Computed values

DFT-LDA gives cubic Ba₂ZrPtO₆ (Fm3̄m) a formation energy of -2.8 eV/atom.
r2SCAN meta-GGA gives Hf3Ru2Co (P4/mmm) a formation energy of -0.6 eV/atom.
PET-OMat-S (machine-learned potential) gives cubic BaSrMgIn (F4̄3m) a formation energy of -0.3 eV/atom.
HSE06 hybrid DFT predicts that tetragonal ZrAsP (P4/nmm) (remark: doubtful: it includes the strain energy of another functional's geometry) has a formation energy of -1.0 eV/atom.
RPA@r2SCAN predicts that orthorhombic Ru₂CuAl₃ (Cmmm) has a formation energy of -0.6 eV/atom.
DFT-LDA predicts that tetragonal CaMgZn₂In (I4̄m2) (remark: doubtful: it relaxed to a cell whose proportions differ from the given one's by over 8%) has a formation energy of -0.2 eV/atom.
rev-vdW-DF2 predicts that GaMg2Ge (R3m) has a formation energy of 0.0 eV/atom.
r2SCAN meta-GGA gives hexagonal ordered ScTe₀.₅Se₀.₅ (P6₃/mmc) a formation energy of -1.6 eV/atom.
DFT-LDA predicts that trigonal Co₂InGe₂ (P3̄m1) has a formation energy of -0.1 eV/atom.
GGA-PBEsol predicts that tetragonal CuTlSe₂ (P4̄m2) has a formation energy of -0.2 eV/atom. As measured, CuTlSe2 (I-42d) has a formation enthalpy of -97.22 kJ/mol (298 K, EMF with liquid electrolyte).
HSE06 hybrid DFT predicts that cubic TaZr₃C₄ (Pm3̄m) (remark: doubtful: it includes the strain energy of another functional's geometry) has a formation energy of -1.0 eV/atom.
HSE06 hybrid DFT gives LiAgMgSiSe3Te (P1) a formation energy of -0.8 eV/atom.
DFT-LDA gives Rb2NbO3F (I4mm) (remark: doubtful: it includes the strain energy of another functional's geometry) a formation energy of -2.9 eV/atom.
r2SCAN+D4 gives trigonal Sr₂CdI₆ (P3̄1m) a formation energy of -1.7 eV/atom.
r2SCAN meta-GGA predicts that cubic Ti₂NiAg (Fm3̄m) has a formation energy of 0.0 eV/atom.
HSE06 hybrid DFT predicts that cubic TiPdNiAl (F4̄3m) (remark: doubtful: it includes the strain energy of another functional's geometry) has a formation energy of -0.7 eV/atom.
optPBE-vdW gives rhombohedral Sc₄Zn₃Ga (R3̄m) a formation energy of -0.5 eV/atom.
PET-OMat-S (machine-learned potential) gives trigonal Hf₂Ru₃Sn (P3̄m1) a formation energy of -0.7 eV/atom.
DFT-LDA gives AgAlS2 (C2) (remark: doubtful: it includes the strain energy of another functional's geometry) a formation energy of -0.7 eV/atom.
r2SCAN meta-GGA gives orthorhombic Na₃NbS₂Se₂ (Fmm2) a formation energy of -1.2 eV/atom.
optPBE-vdW gives trigonal Sn₇Ge₃Si₂ (P3m1) a formation energy of 0.1 eV/atom.
r2SCAN meta-GGA predicts that monoclinic K₂CaI₃Br (Cm) has a formation energy of -2.0 eV/atom.
PBEsol+SOC gives HfAu3S4 (P-43m) (remark: doubtful: it includes the strain energy of another functional's geometry) a formation energy of -0.4 eV/atom.
PET-MAD-S 1.6 (machine-learned potential) predicts that tetragonal NaBaSF (P4/nmm) has a formation energy of -2.7 eV/atom.